crystal	symmetry	system	method	calculated smallest direct gap [eV]	observed
InB2N3	Cm	-	GW (G0W0@PBE)	3.636	-
SrPbZr2O6	Pmm2	-	TPSS	3.432	-
Sn4S5Se3	R3m	-	HSE06@PBE	1.407	SnS1.25Se0.75 (alloy, P-3m1): optical gap 1.71 eV (300 K, piezoreflectance)
MgZnO2	P3m1	-	DFT (PBEsol)	1.627	MgZnO2 (alloy, P63mc): band gap 4.5 eV (film)
silicon dioxide (SiO2)	C2/c	+0.8% uniaxial deformation along [001]	PW91	5.729	unstrained SiO2 (P42/mnm): optical gap 8.75 eV (single crystal, 290 K, optical absorption threshold)
HZO (HfZrO4)	I41/a	-	PBE0@PBE	6.985	-
Mg5Zn3Se6Te2	P1	P1 ordering, 54% unlike pairs	PBE0@PBE	3.062	-
boron nitride (BN)	Fmm2	-2% uniaxial deformation along [010]	vdW-DF-cx	4.379	BN (hexagonal (h-BN), P63/mmc): smallest direct gap 6.45 eV (film, doped, 300 K, photocurrent excitation spectroscopy)
Al3As2Sb	P3m1	-	LDA (VWN)	0.553	-
GeBi3SbS7	P3m1	-	DFT-LDA	0.450	-
rhombohedral perovskite LAO	-	-	r2SCAN meta-GGA	4.627	band gap 5.6 eV (single crystal, optical measurement)
BiSbS3	C2/m	-	HSE06@PBE	1.125	-